HgCs₂Se₂ [Pbam] by revPBE -> lattice parameter a 8.846 angstrom, b 10.830 angstrom, cell parameter along the c axis 5.033 angstrom; vs measured: a = 8.185, b = 10.33, c = 4.711 Å (single crystal, 100 K, single-crystal X-ray diffraction, on the paper's own axes)